ScAg in P4/nmm
functional: PET-OMAD-S (machine-learned potential)
min. optical phonon freq. at Γ (imag. as negative): 110.3 cm^-1

CuAlCl2Br2 in Cm
functional: DFT-LDA
min. optical phonon freq. at Γ (imag. as negative): 55.70 cm^-1

Ge3Si in P3m1, +1.2% biaxial strain in the (0001) plane
functional: MACE-MPA-0 (machine-learned potential)
min. optical phonon freq. at Γ (imag. as negative): 62.04 cm^-1

rhombohedral Cu2OSe in R-3m
functional: revPBE
min. optical phonon freq. at Γ (imag. as negative): -75.42 cm^-1

tetragonal Ca2TiSnO6 in I4/m
functional: DFT (PBEsol)
min. optical phonon freq. at Γ (imag. as negative): -145.8 cm^-1
⟨ε_∞⟩: 4.983
isotropically averaged refractive index n(λ → ∞): 2.232
double refraction (n_e − n_o): 0.029

monoclinic InSe in C2/m, +2.25% [010] uniaxial strain, lateral dimensions fixed
functional: PBE+D3
min. optical phonon freq. at Γ (imag. as negative): 52.19 cm^-1

tetragonal NaMgAs in P4/nmm
functional: DFT (PBEsol)
min. optical phonon freq. at Γ (imag. as negative): 83.15 cm^-1

cubic FePtNi6 in Fm-3m
functional: DFT (PBE)
min. optical phonon freq. at Γ (imag. as negative): 104.7 cm^-1

tetragonal ordered Ca0.5Sr0.5SnO3 in P4/mmm
functional: DFT (PBEsol)
min. optical phonon freq. at Γ (imag. as negative): -206.4 cm^-1

R8 Si, uniaxial [0001] strain of +1%
functional: r2SCAN meta-GGA
min. optical phonon freq. at Γ (imag. as negative): 152.1 cm^-1

NiAs-type NiS, under biaxial strain of +2% in the (0001) plane, other dimensions fixed
functional: RPBE
min. optical phonon freq. at Γ (imag. as negative): 58.58 cm^-1

SnHfO3 in Pm-3m, at 3 GPa
functional: DFT (PBEsol)
min. optical phonon freq. at Γ (imag. as negative): -176.3 cm^-1
⟨ε_∞⟩: 7.564
isotropically averaged refractive index n(λ → ∞): 2.750
double refraction (n_e − n_o): 0.000

trigonal Ti2CrCN2 in P3m1
functional: MACE-MPA-0 (machine-learned potential)
min. optical phonon freq. at Γ (imag. as negative): 116.5 cm^-1

beta-Ge3N4 in P63/m
functional: DFT (PBE)
min. optical phonon freq. at Γ (imag. as negative): 105.2 cm^-1
⟨ε_∞⟩: 5.260
isotropically averaged refractive index n(λ → ∞): 2.293
observed: Ge3N4 (Fd-3m): refractive index 2.4 (Brillouin scattering combined with laser ultrasonics)

HgZn3S2Se2 in Pmm2
functional: DFT (PBEsol)
min. optical phonon freq. at Γ (imag. as negative): 28.65 cm^-1

Sc8P3I3 in C2/m
functional: SevenNet-0 (machine-learned potential)
min. optical phonon freq. at Γ (imag. as negative): 50.73 cm^-1

rhombohedral ordered In0.5Ga0.25Al0.25Sb in R3m
functional: DFT (PBE)
min. optical phonon freq. at Γ (imag. as negative): 31.66 cm^-1

tetragonal Bi2O2Se in I4/mmm
functional: DFT (PBEsol)
min. optical phonon freq. at Γ (imag. as negative): 54.77 cm^-1

SiGe5N8 in I-4
functional: PET-MAD-S 1.6 (machine-learned potential)
min. optical phonon freq. at Γ (imag. as negative): 157.8 cm^-1

trigonal Ge2Au2Te5 in P-3m1
functional: r2SCAN+rVV10
min. optical phonon freq. at Γ (imag. as negative): -31.03 cm^-1

rhombohedral ordered ZnSe0.5Te0.5 in R3m, uniaxial [0001] strain of +1%
functional: RPBE
min. optical phonon freq. at Γ (imag. as negative): 44.20 cm^-1

trigonal AgCuCl2 in P3m1
functional: MACE-MPA-0+D3(BJ) (machine-learned potential)
min. optical phonon freq. at Γ (imag. as negative): 19.60 cm^-1

Ga5YN6 in P3m1
functional: DFT (PBE)
min. optical phonon freq. at Γ (imag. as negative): 33.18 cm^-1
⟨ε_∞⟩: 6.598
isotropically averaged refractive index n(λ → ∞): 2.569

monoclinic ordered Si0.5Ge2.5P4 in Pm
functional: SevenNet-0 (machine-learned potential)
min. optical phonon freq. at Γ (imag. as negative): -109.8 cm^-1